At the DFT (PBEsol) level, Cd2Si2SbAs3 (C2) shows a longitudinal sound velocity vl (polycrystalline) of 4.436 km s⁻¹, an aggregate shear-wave velocity VS of 2.387 km s⁻¹ and a θD from the mean sound velocity of 270.6 K.
At the DFT (r2SCAN) level, the (001) surface of In2HfO5 (Cmcm) (10.7 Å film) shows an ionization energy of 6.4 eV.
At the DFT (r2SCAN) level, the point defect Sn_Ga in BaGa (I4/mmm) (25% Sn-doped) shows a unit-cell parameter a of 7.568 Å, a lattice parameter c of 9.361 Å, a mean distance between the dopant and its 2 nearest neighbours of 2.820 Å and a relative variation of the volume per atom of 4.283 %.
According to DFT (r2SCAN), the point defect Cd_Ag in KAg3ZrSe4 (P-43m) (8.33% Cd-doped) (remark: doubtful: the moment doesn't fit the electron count, so bands are partly filled on this k-mesh) has a total magnetization of the cell of 0.750 Bohr magnetons and a maximum atom-resolved spin moment of 0.112 Bohr magnetons.
According to HISS, the (10-10) surface of Pd2Te3 (P-3m1) (14.2 Å film) has a work function of 5.1 eV.
According to hybrid DFT (HSE06), the (100) surface plane of Fe2TlSe2 (I4/mmm) (film 3.6 angstroms in thickness) (remark: doubtful) has a theoretical band gap of 0.3 eV.
At the DFT-LDA level, the point defect Te_Fe in α-BFO (1 out of 8) (remark: doubtful: the moment doesn't fit the electron count, so bands are partly filled on this k-mesh) shows a total magnetization of the cell of 4.274 Bohr magnetons and a maximum atom-resolved spin moment of 3.556 Bohr magnetons.
According to DFT (r2SCAN), the point defect Cr_V in VAgGa (P4/nmm) (1 out of 8) has a unit-cell parameter a of 3.099 Å, a lattice parameter c of 9.396 Å, a mean distance between the dopant and its 9 nearest neighbours of 2.547 Å and a relative variation of the volume per atom of -0.677 %.
According to optB88-vdW, the (110) surface plane of Hf3TaRh2 (P4/mmm) (film 6.9 angstroms in thickness) has a theoretical band gap of 0.0 eV.
According to PET-MAD-S 1.6 (machine-learned potential), CaPtGa (P-6m2) has a lowest Γ-point phonon frequency excluding acoustic modes (imaginary reported as negative) of 107.4 cm⁻¹.
At the PET-OMAD-S (machine-learned potential) level, In4NAs2Bi (Cm) shows a V/N of 27 Å^3/atom.
According to r2SCAN+rVV10, the neutral point defect Va_P in LiMnPO4 (LMP) (Cmcm) (28-site supercell, all Δμ = 0 relative to the elemental phases) (remark: not the ground state) has a defect formation energy of 8.6 eV.
According to DFT (PBEsol), a 2D sheet of SnSe (tin(II) selenide) has an ionization energy of 4.1 eV.
At the r2SCAN+D3(BJ) level, a 2D sheet of WSTe (R3m) (layer count 2) shows a reciprocal of the direction-averaged inverse hole effective mass of 0.478 m0.
According to BEEF-vdW, the neutral point defect Ru_Cu in NbRu2Cu (P4/mmm) (supercell of 32 atoms) has a density of states within about 0.4 eV of the Fermi energy of 0.912 states/eV per atom.
According to DFT (PBEsol), the neutral point defect Sn_Ga in Fe3GaSn2 (P6/mmm) (36-site supercell, all Δμ = 0 relative to the elemental phases) has a defect formation energy of 0.1 eV.
According to HSE12s, a sheet of ZrTiS4 has an ionization energy of 6.9 eV.
According to DFT (r2SCAN), the point defect Zn_Ni in NiCuSn2 (Pmma) (1 out of 8) has a density of states within about 0.4 eV of the Fermi energy of 0.443 states/eV per atom.
According to DFT (r2SCAN), Ga substituting for Al (6-fold site) in Ba7Al13 (P-3m1) (1 in 26) has a density of states within about 0.4 eV of the Fermi energy of 0.432 states/eV per atom.
According to HSEsol, hexagonal dilithium peroxide has a theoretical largest energy gap near the Fermi level of 4.321 eV and a theoretical E_gap (HOMO-LUMO) of 4.321 eV. Experimentally, LiO (P63/mmc) has an optical gap of 3.0 eV (powder, 295 K, UV/Vis diffuse reflectance).
At the r2SCAN+D3(BJ) level, In substituting for Sn (site 3 of 3) in TiSn3S6Se2 (P3m1) (1 in 12) shows a unit-cell parameter a of 3.643 Å, a lattice parameter c of 24.01 Å, a mean distance between the dopant and its 6 nearest neighbours of 2.661 Å and a relative variation of the volume per atom of 0.070 %.
At the hybrid DFT (HSE06) level, the (11-20) surface plane of NaLi2LaP2 (P-3m1) (film 6.4 angstroms in thickness) shows a theoretical band gap of 1.4 eV.
At the optB88-vdW level, the (100) surface plane of In4GaP5 (I-4) (film 18.3 angstroms in thickness) (remark: doubtful: it includes the strain energy of another functional's geometry) shows a γ_surf of 1.0 J m-2.
At the hybrid DFT (HSE06) level, thortveitite-type scandium digermanate shows a theoretical largest energy gap near the Fermi level of 6.373 eV and a theoretical E_gap (HOMO-LUMO) of 6.373 eV.
According to MACE-MPA-0 (machine-learned potential), Mg4Ag4BiSb3 (I4mm) has a Hill shear modulus of 13.23 GPa, a Young's modulus (Voigt–Reuss–Hill average) of 36.51 GPa, a maximum zone-centre vibrational frequency of the computational cell of 198.4 cm⁻¹, a ΔH_mix relative to MgAgBi (P4/nmm) and MgAgSb (P4/nmm) of 4.966 meV per atom, a Poisson's ratio (Voigt–Reuss–Hill average) of 0.380 and a longitudinal sound velocity vl (polycrystalline) of 3.199 km s⁻¹.
According to r2SCAN+D3(BJ)-ATM, the point defect Pt_Nb (12-fold site) in Nb5Se4 (I4/m) (10% Pt-doped) has a density of states within about 0.4 eV of the Fermi energy of 0.491 states/eV per atom.
According to r2SCAN+rVV10, a 2D sheet of WReO6 (Amm2) (layer count 2) has a density of states within about 0.2 eV of the Fermi energy of 0.275 states/eV per atom.
At the DFT (r2SCAN) level, the (10-10) surface plane of Mg6AuBi2 (P-62m) (film 19.8 angstroms in thickness) shows a density of states within about 0.2 eV of the Fermi energy of 0.143 states/eV per atom.
According to TM, FePSe (P21/c) has a theoretical band gap of 0.2 eV.
At the SevenNet-0 (machine-learned potential) level, the neutral point defect Va_Si in Hf3C2Si (P63/mmc) (36-site supercell, all Δμ = 0 relative to the elemental phases) shows a defect formation energy of 1.6 eV.
At the MS-B86bl level, the point defect Pb_Al (site 2 of 2) in SrAl2Te4 (P4/nbm) (1 out of 8) shows a substitution energy E_sub of 1.4 eV.
According to BLYP, the (110) surface plane of Cs2MnBr6 (Fm-3m) (film 11.2 angstroms in thickness) has an ionization energy of 5.7 eV.